tetragonal Al5P2As2Sb (I-4m2); TASK; calculated electronic band gap: 1.7 eV
monoclinic Cd2HgSe3 (Cc), +1.5% biaxial strain in the (001) plane, other dimensions held; HSEsol; calculated electronic band gap: 0.8 eV
orthorhombic B3PAsSb (Imm2), at 6 GPa; OFR2; calculated electronic band gap: 0.5 eV
hexagonal AgZn5 (P-62m); HISS; calculated electronic band gap: 0.0 eV
LaIrSi (P4/nmm); MN12-SX; calculated electronic band gap: 0.3 eV; vs measured: LaIrSi (P213): band gap = 0 eV (a metal, no gap)
tetragonal NaTbO2 (I4_1/amd), +0.5% biaxial strain in the (001) plane; PBEsol; calculated electronic band gap: 0.2 eV
triclinic MgZnHg2O4 (P-1); HSE06; calculated electronic band gap: 2.7 eV
monoclinic TiRhCu (C2/c), +3% biaxial strain in the (010) plane; PBEsol; calculated electronic band gap: 0.0 eV
trigonal MnGa2O4 (P-3m1); HSE06 (remark: not the ground state); calculated electronic band gap: 0.0 eV
monoclinic Ta2Se3 (P2_1/m), +2.4% biaxial strain in the (100) plane, other dimensions held; HSE06; calculated electronic band gap: 0.0 eV
tetragonal LaHfNi (P4/nmm); LDA; calculated electronic band gap: 0.0 eV
tetragonal LaIrGaN (P4/nmm); HSE03; calculated electronic band gap: 0.0 eV
cubic GeN2 (Pa-3), on the lattice of SiN2; DD-r2SCANH; calculated electronic band gap: 6.0 eV
CaFeRuGe2 (I-4m2); r²SCAN; calculated electronic band gap: 0.0 eV
cubic MgCd3O4 (P-43m); TPSS; calculated electronic band gap: 0.5 eV
tetragonal Ti3RuCoCu (P4mm); HSE12; calculated electronic band gap: 0.0 eV
hexagonal BaZnBO3F (P-6); RS-DDH; calculated electronic band gap: 7.0 eV; vs measured: optical gap = 5.56 eV (UV cut-off)
trigonal Mg6IrPd2 (P-3m1); AM05; calculated electronic band gap: 0.0 eV
tetragonal Zr2AgAl (P4/mmm); HISS; calculated electronic band gap: 0.0 eV
cubic NaCaAs (F-43m); LDA; calculated electronic band gap: 1.9 eV
tetragonal BaWSe4 (I4_1/amd), +1% biaxial strain in the (001) plane; SCAN+rVV10; calculated electronic band gap: 1.2 eV
tetragonal CuHg2BS4 (I-4); r²SCAN; calculated electronic band gap: 0.4 eV
CaMgGa3 (I-4m2), on the lattice of CaZnGa3; HSE06; calculated electronic band gap: 0.0 eV
rhombohedral MgPb2Zn2S5 (R3m); OFR2; calculated electronic band gap: 0.5 eV